Computed values

compound & space group & system & theory & remark & result & lab value \\
\hline
B2 IrAl & #221 & ε_[001] = -0.75%, uniaxial & r²SCAN & without LO-TO splitting & ω$_{max}$(Γ) 297 cm-1 & - \\
orthorhombic Cd2 Mg1 S5 Zn2 & #44 & -0.5% (001) biaxial strain & TM & - & calculated band gap 1.78 eV & - \\
monoclinic Ge1 Pb1 S1 Te1 & #8 & - & PBEsol & - & mean Pb-site bond distance (CN = 6) 3.075 angstrom & - \\
tetragonal As1 Li6 Sb1 & #129 & superlattice with 2/2 periodicity & rMS-RPBEl & - & hole effective mass (harmonic mean over directions) 0.328 m_0 & - \\
tetragonal C1 Ti4 & #141 & - & optB88-vdW & - & DOS within ~0.2 eV of E$_F$ 1.165 states/eV per atom & - \\
In2AlPSb2 & I-4m2 & on the lattice of In2AlAsSb2 & rSCAN & - & calculated min. direct gap 0.410 eV & - \\
Au & - & - & LDA & - & DOS within ~0.2 eV of E$_F$ 0.282 states/eV per atom; average band velocity magnitude at E$_F$ 13.64 10⁵ m/s & - \\
trigonal Mo2 Ni1 Ru3 & #156 & - & HSE06 & - & formation energy from the elements 0.18 eV per atom & - \\
hexagonal Cu1 In1 Y1 & #194 & - & OFR2 & - & formation energy from the elements -0.43 eV per atom & - \\
hexagonal Au1 Sn1 Sr1 & #194 & lattice fixed to that of BaAuSn & PBEsol & doubtful & room-temperature resistivity 99.9 μΩ cm & - \\
tetragonal Ba1 Pd1 Sr3 & #107 & - & r²SCAN+D3(BJ)-ATM & - & formation energy from the elements -0.28 eV per atom & - \\
orthorhombic tridymite (SiO2) & C2221 & -0.5% biaxial strain in the (001) plane & HSE06 & - & cell parameter a 5.005 angstrom; length of lattice vector b 8.813 angstrom; length of lattice vector c 8.344 angstrom; volumetric mass density 2.169 g/cc; ⟨d$_{NN}$⟩ 1.606 angstrom; smallest first-neighbour distance of oxygen 1.602 angstrom & SiO2 (C2221): a = 5.034, b = 8.755, c = 8.212 Å (diffraction, on the paper's own axes); unstrained SiO2 (α-tridymite, C2221): density = 2.26 g/cm³ (natural mineral) \\
rhombohedral Ag3 K3 P2 & #166 & - & HSE06 & - & calculated min. direct gap 1.804 eV & - \\
triclinic Br5 Cd1 Cl1 K1 Sb1 & #1 & - & PBEsol & - & volume per atom 34.3 Å3/atom & - \\
rhombohedral In2 Mg1 O4 & #160 & - & HSE06 & - & calculated band gap 2.90 eV & - \\
tetragonal Nb1 Sn2 Ta2 & #127 & - & HSE06 & - & formation energy from the elements 0.16 eV per atom & - \\
monoclinic Ca2 Mg1 N2 & #12 & (001) biaxial strain, ε$_∥$ = +1%, ε$_⊥$ = 0 & r²SCANh & - & calculated min. direct gap 1.237 eV & - \\
tetragonal Fe1 Si1 Sn1 & #139 & - & PBEsol & - & total magnetic moment per atom 0.07 μB per atom & - \\
monoclinic Ag2 C6 Cu1 K3 & #12 & - & PET-MAD-S 1.6+D3(BJ) (machine-learned potential) & - & polycrystalline transverse sound velocity 2.402 km s⁻¹; Debye temperature from elastic constants 281.7 K & - \\
cubic F6 Mg1 Sn1 & #225 & - & MS0 & - & calculated min. direct gap 5.871 eV & - \\
orthorhombic Al2 Ba2 Ge1 Si1 Zn4 & #38 & ε_[001] = -2.25%, uniaxial & r²SCAN & - & DOS within ~0.2 eV of E$_F$ 0.370 states/eV per atom; energy difference ΔE with respect to the unstrained lattice 2.376 meV per atom; uniaxial normal stress (compression negative) -1.672 GPa & - \\
monoclinic Hf2 S5 Se3 Sn2 & #8 & - & r²SCAN+D3(BJ) & - & maximum zone-centre phonon frequency ω$_{max}$ of the modelled cell 332.8 cm-1; excess enthalpy over a mechanical mixture of P3m1 HfSnS$_4$ and P3m1 HfSnSe$_4$ -5.399 meV per atom & - \\
orthorhombic Ag2 Al1 Cu1 & #47 & - & PBEsol & - & bulk elastic modulus 125 GPa & - \\
triclinic Al3 Ga1 O4 & #1 & ε_[001] = +2.4%, uniaxial & HSE12 & - & calculated min. direct gap 3.961 eV & - \\
rhombohedral F6 Rh1 Zn1 & #148 & - & SevenNet-0 (machine-learned potential) & without LO-TO splitting & ω$_{max}$(Γ) 581 cm-1 & - \\
SnB2O3F2 & P31m & - & r²SCAN+rVV10 & - & hole effective mass (harmonic mean over directions) 1.530 m_0 & - \\
tetragonal Ag1 Au2 Cu1 Sc2 & #139 & - & LDA & - & DOS within ~0.4 eV of E$_F$ 0.380 states/eV per atom & - \\
monoclinic P2 Pd1 & #15 & ε_[001] = -0.8%, uniaxial & HSE06 & - & cell parameter a 6.890 angstrom; length of lattice vector b 5.842 angstrom; length of lattice vector c 5.812 angstrom; volumetric mass density 5.605 g/cc; ⟨d$_{NN}$⟩ 2.243 angstrom; smallest first-neighbour distance of phosphorus 2.201 angstrom & unstrained P2 Pd1 (NiP2 type, C2/c): density = 5.631 g/cm³ (calculated from the unit cell) \\
ScBiO4 & C2/c & - & M06-SX & - & calculated min. direct gap 3.159 eV & - \\
tetragonal Al8 Si1 & #139 & - & rSCAN & - & DOS within ~0.2 eV of E$_F$ 0.383 states/eV per atom & - \\
FrAu2CuSe2 & C2/m & +1% uniaxial strain along [010] & r²SCAN & - & frequency of the lowest Γ-point optical mode (negative values denote imaginary frequencies) 34.64 cm-1; mean high-frequency relative permittivity 5.303; long-wavelength index of refraction (isotropic average) 2.303 & - \\
orthorhombic Ge1 S1 & #63 & - & LDA & - & DOS within ~0.2 eV of E$_F$ 0.076 states/eV per atom & - \\